With vdW-DF3-opt2, we obtain for In4Al2N5P (P3m1) a mean density of states in a window of roughly ±0.4 eV centred on EF of 0.094 states/eV per atom. Calculations on simple cubic As with r²SCAN+D3(BJ) yield a volumetric mass density of 6.315 g/cm3, an average distance from each atom to its closest neighbor of 2.701 Å, an a of 2.701 Å and a mean first-shell distance at the As site of 2.701 Å. Experiment gives As (grey, R-3m) a density of 5.73 g/cm³ (293 K). With rev-vdW-DF2, we obtain for GaBr2 (C2/m) (at 1.5 GPa) a strong optical absorption onset E_onset at 10 μm⁻¹ of 2.638 eV, a 589 nm reflectivity of 20.32 %, a refractive index at 589 nm of 2.641, an extinction coefficient at 589 nm of 0.042, a refractive index at 193 nm of 1.923 and an extinction coefficient at 193 nm of 1.277. With SevenNet-0 (machine-learned potential), we obtain for BaSrZrTaO6 (I-4m2) an atomic volume of 14.4 Å³ per atom. Calculations on cubic BaRuO3 with PBEsol (remark: doubtful) yield a formation energy per atom of -1.83 eV/atom. Calculations on monoclinic ordered Sc2Sn0.5Ge0.5Se (No. 10) with LAK yield a mean density of states in a window of roughly ±0.2 eV centred on EF of 0.241 states/eV per atom. With PBEsol, we obtain for orthorhombic Nb5 Sn1 (No. 65) a bulk modulus K of 175 GPa. Calculations on triclinic ordered PdTe0.5Se0.5S (No. 1) (P1 site ordering, fraction of unlike pairs = 44%) with HSE06 (remark: doubtful: it includes the strain energy of another functional's geometry) yield a relative energy E_rel (reference: P21 ordering) of 3.811 meV/atom. Calculations on CuAl2-type FeGe2 (+1.5% axial strain in the [001] direction) with r2SCAN yield a mean transverse normal strain of -0.199 %. Calculations on Ta (Pm-3n) with HSE12s yield a mean density of states in a window of roughly ±0.2 eV centred on EF of 0.438 states/eV per atom. Calculations on 2H delafossite AgAlO2 with MS0 yield an atomic volume of 11.0 Å³ per atom. Measurements on it find a volume of 11.09 Å³/atom (diffraction). With LDA, we obtain for monoclinic Mn1 Pd1 S3 Se1 (No. 8) (+0.8% axial strain in the [010] direction) a calculated bandgap energy of 0.00 eV. With r2SCAN, we obtain for FeS (P-6m2) (remark: not the ground state; doubtful) a shear modulus (VRH average) of 42.01 GPa, a Young's modulus (Voigt–Reuss–Hill average) of 109.9 GPa, an elastic stiffness constant C11 of 156.6 GPa, an elastic stiffness constant C12 of 52.55 GPa, an elastic stiffness constant C13 of 57.56 GPa and an elastic stiffness constant C33 of 222.4 GPa. Calculations on tetragonal Ag1 Au1 Co4 Zr6 (No. 139) (+1% axial strain in the [001] direction) with PET-MAD-S 1.6 (machine-learned potential) yield an atomic volume of 17.2 Å³ per atom. With WC, we obtain for cubic In1 Ni3 (No. 221) (spin-polarized, FM) a calculated bandgap energy of 0.00 eV. Experimentally, In1 Ni3 (P63/mmc) has a band gap of 0 eV (a metal, no gap). With r²SCAN+SOC, we obtain for orthorhombic Ge3 Zr1 (No. 63) an atomic volume of 18.3 Å³ per atom. Calculations on monoclinic La5 O12 Pb2 (No. 12) with r2SCAN yield a volumetric mass density of 6.901 g/cm3, an average distance from each atom to its closest neighbor of 2.285 Å, an a of 13.21 Å, a lattice parameter b of 6.349 Å, a c of 7.818 Å and an angle between the a and c axes of the conventional cell of 107.2 deg. Calculations on Cd6MgZnS6Se2 (Fmm2) with AK13 yield an electron effective mass m* of 0.29 mₑ. Calculations on TlSe-type In0.5Ga0.5Se (No. 140) (initialized in the P4/ncc phase) with r2SCAN yield a formation energy per atom of -0.63 eV/atom. With MACE-MPA-0 (machine-learned potential), we obtain for triclinic ordered In0.5Ga0.5BN2 (No. 1) a formation energy per atom of -0.23 eV/atom. With PBEsol, we obtain for orthorhombic Pb1 Zr1 (No. 63) a mean density of states in a window of roughly ±0.2 eV centred on EF of 0.570 states/eV per atom and a mean carrier speed at the Fermi energy of 3.190 10⁵ m/s. With PBEsol, we obtain for B2 RuGa (-0.75% equibiaxial strain in (001)) a mean density of states in a window of roughly ±0.2 eV centred on EF of 0.862 states/eV per atom, a mean carrier speed at the Fermi energy of 4.963 10⁵ m/s, an E_strain of 1.649 meV/atom and a direction-averaged in-plane stress σip (positive for tension) of -2.432 GPa. With rev-vdW-DF2, we obtain for CuO (P3221) a volumetric mass density of 6.952 g/cm3, an average distance from each atom to its closest neighbor of 1.974 Å, an a of 2.993 Å, a c of 7.348 Å and a mean bond length between the Cu site and its 2 nearest neighbours of 1.974 Å. As measured, CuO (tenorite, C2/c) has a density of 6.4 g/cm³. Calculations on orthorhombic Cu2 O5 Sr2 (No. 55) with HSEsol (remark: doubtful) yield a calculated lowest direct band-gap energy E_dir of 0.745 eV.